La3NiInS7 (P63): theory against experiment

Volume
- calculated, r2SCAN meta-GGA: 23.57 Å³/atom
- experiment: 23.34 Å³/atom (173 K, diffraction)